compound	symmetry	system	theory	remark	result	experiment
BiRuO3	R3c	neutral Bi antisite on the Ru site (Bi_Ru), 30 atoms per supercell, pure elements as reference	PET-OMAD-S (machine-learned potential)	-	E_f 0.44 eV	-
wurtzite cadmium oxide	P63mc	neutral Cu interstitial (Cu_i), 36-atom simulation cell, O-rich chemical potentials	MACE-MPA-0+D3(BJ) (machine-learned potential)	-	E_f 1.14 eV	-
ordered In0.5Al0.5P	P-4m2	neutral vacant In site (Vac_In), 32 atoms per supercell, pure elements as reference	DFT-PBE	doubtful: it includes the strain energy of another functional's geometry	E_f 3.94 eV	-
P-copper tungsten sulfide	-	two-dimensional crystal, 3-layer stack	hybrid DFT (HSE06)	-	EA 4.13 eV	-
Ge8SSe5Te2	Pm	-	GLLB-SC	-	electron band mass 0.24 m0	-
niggliite (PtSn)	-	neutral vacant Sn site (Vac_Sn), 32-site supercell	BLYP	-	electronic DOS in a window of about ±0.4 eV centered on the Fermi energy 0.397 states/eV per atom	-
LiSbO2	P4mm	two-dimensional crystal, 2-layer stack	rev-vdW-DF2	-	calculated band gap 1.30 eV	-
scandium tantalate (ScTaO4)	C2/c	-	DFT-PBE	-	shortest interatomic distance d_min 1.885 Å	-
Fe4Ni (001)	I4/mmm	7.1 Å thin film	DFT-PBE	-	surface formation energy 2.48 J/m^2	-
boron nitride (BN)	Fmm2	two-dimensional crystal, 5-layer stack	DFT (LDA)	-	calculated band gap 3.50 eV	BN (hexagonal, trilayer, P63/mmc): band gap = 6.2 eV (few layers, doped, 3 layers, 4.7 K, scanning tunnelling spectroscopy)
LaRhSi3 (100)	I4mm	4.2 Å thin film	DFT-PBEsol	-	work function 4.16 eV	-
MoReS4	Pm	two-dimensional crystal, 1-layer	PBE+D3(BJ)	-	average nearest-neighbor distance 2.391 Å; separation of the outermost nuclei along the surface normal 3.306 Å; unit-cell edge length a 3.100 Å; b 5.490 Å	-
ordered Hf0.25Ti0.75N (010)	C2/m	4.6 Å thin film	DFT-PBEsol	-	electronic DOS in a window of about ±0.2 eV centered on the Fermi energy 0.576 states/eV per atom	-
TiMoAl6	C2/m	Cd dopant on an Al site (Cd_Al) (next to 8 Al, 3 Mo and 1 Ti), sublattice concentration 1/18	MS2	doubtful: it includes the strain energy of another functional's geometry	ΔE_sub 0.90 eV	-
ordered GaSe0.5S0.5	R3m	two-dimensional crystal, 4-layer stack	PBE+D3(BJ)	-	average nearest-neighbor distance 2.419 Å; separation of the outermost nuclei along the surface normal 28.14 Å; average spacing between neighboring layers 7.801 Å	-
FePtPdNi	Pmmm	-	DFT-PBE	doubtful: it includes the strain energy of another functional's geometry	formation enthalpy -0.12 eV/atom	-
SnPtS2Se2	Pm	sheet, 1 layer	HSE06@PBE	-	calculated minimum direct band gap 2.033 eV	-
hexagonal NiSe	P63/mmc	(10-10) surface, 9.5 Å film	BLYP	-	work function 4.90 eV	-
heazlewoodite (nickel subsulfide)	-	(0001) face, 9.3 Å thin film	DFT-PBE	doubtful: it includes the strain energy of another functional's geometry	surface formation energy 1.21 J/m^2	-
MnV3Al2B4	Cm	-	MACE-MPA-0 (machine-learned potential)	-	mean atomic volume 10.0 Å^3/atom	-
Nb2CuAl	Pmmm	-	MS2	-	electronic DOS in a window of about ±0.4 eV centered on the Fermi energy 0.615 states/eV per atom	-
nickel oxide (NiO)	R-3m	N dopant on an O site (N_O), sublattice concentration 1/14	DFT-PBE	-	net spin magnetisation per cell 0.997 Bohr magnetons; largest local spin magnetic moment μ_spin 1.395 Bohr magnetons	-
Y2PtZn (110)	P4/mmm	10.1 Å thin film	DFT (r2SCAN)	-	work function 3.38 eV	-
PtPd3Si3Ge	Cc	-	PET-OMat-S (machine-learned potential)	-	isotropic shear modulus μ (Hill approximation) 55.77 GPa; isotropic Young's modulus in the Voigt–Reuss–Hill (VRH) scheme 148.1 GPa; highest Γ-point phonon frequency of the simulation cell 359.3 cm⁻¹; PtPd3Si4–PtPd3Ge4 mixing energy (Cmc21 endmembers as reference) 15.20 meV atom⁻¹; ν_VRH 0.328; polycrystalline P-wave velocity 4.932 km s⁻¹	-
Zn3SO2 (110)	Cmc21	5.1 Å thin film	AM05	-	calculated band gap 2.25 eV	-
Ti2CoCu (010)	P21/m	7.5 Å thin film	DFT (r2SCAN)	-	electronic DOS in a window of about ±0.2 eV centered on the Fermi energy 0.920 states/eV per atom	-
TaMoN2 (10-10)	P-3m1	5.0 Å thin film	optB88-vdW	-	work function 4.83 eV	-
HfSn2S5Se	Cm	-	PET-OMAD-S+D3(BJ) (machine-learned potential)	-	isotropic shear modulus μ (Hill approximation) 26.26 GPa; isotropic Young's modulus in the Voigt–Reuss–Hill (VRH) scheme 65.61 GPa; ν_VRH 0.249	-
ScInN2	P4/mmm	(110) surface, 11.4 Å film	DFT (LDA)	doubtful: it includes the strain energy of another functional's geometry	surface formation energy 1.21 J/m^2	-
ordered Hf0.5Ti0.5H2	R-3m	vanadium dopant on a Ti site, sublattice concentration 1/4	DFT-PBE	-	electronic DOS in a window of about ±0.4 eV centered on the Fermi energy 0.439 states/eV per atom	-
ordered TiPtGe0.5Si0.5	P-4m2	P dopant on a Ge site (P_Ge), sublattice concentration 1/4	DFT-PBE	-	unit-cell edge length a 4.189 Å; c 5.929 Å; ⟨d⟩ from the doped site to its 4 NNs 2.557 Å; relative change in mean atomic volume -0.667 %	-
Hg2ZnTe3	Imm2	Bi dopant on a Te site (Bi_Te) (next to 2 Hg and 2 Zn), dopant: Bi, 16.7%	DFT-PBE	-	unit-cell edge length a 4.620 Å; b 13.85 Å; c 6.488 Å; ⟨d⟩ from the doped site to its 4 NNs 2.809 Å; relative change in mean atomic volume 1.068 %	-